Calculated properties

According to HSEsol+SOC, Ba2Pt3HgSn4 (space group #115) has a computed energy gap of 0.0 eV.
According to DFT (PBEsol), ordered GaP0.5As0.375Sb0.125 (space group #156) (constrained to the In8P4As3Sb lattice) has a computed energy gap of 0.0 eV.
According to r2SCAN meta-GGA, Pb3Mg5S8 (space group #156) has a computed energy gap of 1.3 eV.
At the HSEsol level, C3H5N9 (space group #2) shows a computed energy gap of 4.6 eV.
According to PBEsol+DMFT, MnMo7 (space group P4/mmm) (+0.8% biaxial strain in the (100) plane) has a computed energy gap of 0.0 eV.
According to HSE06 hybrid DFT, ScHfP (space group #129) has a computed energy gap of 0.0 eV.
According to HSE06 hybrid DFT, CaFeOTe (space group #11) (biaxial ε_∥ = +1%, (001) plane) has a computed energy gap of 2.6 eV.
According to evGW0@r²SCAN, CuAl3In2Se8 (space group #81) has a computed energy gap of 1.4 eV.
At the HSE06 hybrid DFT level, Ca3HgO (space group Pm-3m) shows a computed energy gap of 0.0 eV.
At the HSE06 hybrid DFT level, ordered Mg0.5Cd0.25Zn0.25S (space group #8) shows a computed energy gap of 3.3 eV.
According to DFT (PBEsol), Cd3SbBr3 (space group Pm) has a computed energy gap of 0.6 eV.
At the HSE06 hybrid DFT level, HfSnPtS6 (space group #149) shows a computed energy gap of 2.2 eV.
At the DFT (PBEsol) level, ZnSnS (space group #11) (constrained to the HgSnS lattice) shows a computed energy gap of 0.0 eV.
According to DD-RSH-CAM, Pb2GeCl6 (space group #12) (constrained to the Pb2GeBr6 lattice) has a computed energy gap of 4.4 eV.
At the B3LYP level, K2AcBiSe4 (space group #10) shows a computed energy gap of 2.7 eV.
At the HSE06 hybrid DFT level, Ag8Al3Ga3 (space group Pm) (Pm order with 29% unlike pairs) shows a computed energy gap of 0.0 eV.
According to HISS+SOC, AsTe (space group Fm-3m) (+1% uniaxial strain along [001], other dimensions held) has a computed energy gap of 0.0 eV.
According to DFT (PBEsol), MgNiC2O6 (space group #148) (remark: doubtful: two programs disagree under PBEsol) has a computed energy gap of 1.6 eV.
At the HISS level, Mn2Fe3Co2Ni3 (space group #123) shows a computed energy gap of 0.0 eV.
At the B3LYP level, AgBi3O6 (space group #10) (constrained to the CuBi3O6 lattice) shows a computed energy gap of 2.0 eV.
According to r²SCAN+rVV10, SrNi2Pb2 (space group I4/mmm) has a computed energy gap of 0.0 eV.
According to DFT-LDA, TiRhPdGa (space group #216) (constrained to the MnRhPdGa lattice) has a computed energy gap of 0.0 eV.
According to r²SCAN+SOC, YIrGe2 (space group #63) has a computed energy gap of 0.0 eV.
At the mBJ level, Pb2LaNbO6 (space group C2/m) shows a computed energy gap of 3.1 eV.
At the HSEsol level, stibivanite (Sb2VO5) (space group C2/c) (no spin) shows a computed energy gap of 0.0 eV.
At the r2SCAN meta-GGA level, BeSe2 (space group #194) (under an applied pressure of 2 GPa) shows a computed energy gap of 0.0 eV.
At the r²SCAN+rVV10 level, C18H18Cl2N2O2 (space group #2) (biaxial ε_∥ = -2%, (010) plane) shows a computed energy gap of 3.0 eV.
At the HLE17 level, CaGeTe2 (space group #166) shows a computed energy gap of 2.0 eV.
At the DFT (PBEsol) level, CsCl-type CuSc shows a computed energy gap of 0.0 eV. Experiment gives it a band gap of 0 eV (CsCl type, a metal, no gap).
At the DSH level, C8H22N2O20 (space group #2) shows a computed energy gap of 7.9 eV. In experiments on it, the optical gap is 4.01 eV.
According to DFT-LDA, VTa2Si2 (space group #127) has a computed energy gap of 0.0 eV.
At the r²SCAN-L level, anhydrous phase B (Mg14Si5O24) (biaxial ε_∥ = +1%, (001) plane) shows a computed energy gap of 5.3 eV.